Calculated properties

CdHgSSe (space group #160) was studied in PBEsol, where its average volume per atom equals 27 Å^3/atom.
Within LDA, alpha-germanium is found to have an average volume per atom of 23 Å^3/atom. As measured, Ge (Fd-3m) has a volume of 22.64 Å³/atom (298 K, diffraction).
Within SevenNet-0 (machine-learned potential), LaRhSi₃ (space group #107) is found to have an average volume per atom of 18 Å^3/atom.
Within PET-OMat-S+D3(BJ) (machine-learned potential), AlInS₃ (space group #161) is found to have an average volume per atom of 19 Å^3/atom.
ordered InP₀.₂₅As₀.₇₅ (space group #25) was studied in PET-OMat-S (machine-learned potential), where its average volume per atom equals 29 Å^3/atom.
Within PET-OMat-S (machine-learned potential), GeSi5 (space group C2/m) is found to have an average volume per atom of 21 Å^3/atom.
Within PBEsol, Mo₂Ta₂W (space group #69) is found to have an average volume per atom of 16 Å^3/atom.
Within rev-vdW-DF2, Mo₄S₅SeTe₂ (space group #8) is found to have an average volume per atom of 20 Å^3/atom.
Within PBE, HfWO4 (space group I-4m2) is found to have an average volume per atom of 13 Å^3/atom.
Within LDA, ScGaAlInO6 (space group R3) is found to have an average volume per atom of 10 Å^3/atom.
Within MEAM (force field), L10 CoNi is found to have an average volume per atom of 11 Å^3/atom.
RuNi2Al3 (space group P2/m) was studied in r2SCAN, where its average volume per atom equals 12 Å^3/atom.
Cd₂HgMgS₂Te₂ (space group #8) was studied in r2SCAN, where its average volume per atom equals 30 Å^3/atom.
Hf₃Mo₂N₆Zr (space group #146) was studied in PBEsol, where its average volume per atom equals 11 Å^3/atom.
Within MACE-MPA-0 (machine-learned potential), Cd₂O₄Pb (space group #227) is found to have an average volume per atom of 15 Å^3/atom.
ordered ZnS₀.₅Te₀.₅ (space group #160) was studied in PBEsol, where its average volume per atom equals 23 Å^3/atom.